Computed values

crystal; space group; case; method; remark; highest zone-center phonon frequency [cm-1]; measured
Cu₃Ru; Pmmm; -; PET-OMat-S (machine-learned potential); without LO-TO splitting; 236; -
cubic perovskite strontium stannate; -; -; PET-OMat-S (machine-learned potential); without LO-TO splitting; 654; -
Cl₄Cs₂Fe; I4/mmm; -; SevenNet-l3i5 (machine-learned potential); without LO-TO splitting; 228; -
Al4PAs2Sb; R3m; -; MACE-MPA-0 (machine-learned potential); without LO-TO splitting; 406; -
GeNb₃O₈; P4/mmm; -; MACE-MPA-0 (machine-learned potential); without LO-TO splitting; 585; -
Ag₃Pd₃Sn₂; Pmm2; -; PET-OMat-S (machine-learned potential); without LO-TO splitting; 177; -
tetragonal STO; -; -2% biaxial strain in the (001) plane; rigid-ion Morse (force field); "doubtful; without LO-TO splitting"; 730; unstrained SrTiO3 (cubic perovskite, Pm-3m): highest zone-centre phonon = 546.1 cm⁻¹ (single crystal, 300 K, FTIR reflectivity)
AgSbS2; R3m; -; DFT-PBE; without LO-TO splitting; 304; -
FeMnNi₅Pt; P4/mmm; -; MACE-MPA-0 (machine-learned potential); without LO-TO splitting; 259; -
AuBr₆InK₂; Fm3̄m; -; DFT-PBE; without LO-TO splitting; 156; -
ordered RbCl₀.₈I₀.₂; P4/mmm; at 1.5 GPa; DFT-PBE; without LO-TO splitting; 176; -
MgS₂Sr; R3̄m; +2% uniaxial strain along [11-20], other dimensions held; PET-MAD-S 1.6 (machine-learned potential); without LO-TO splitting; 280; -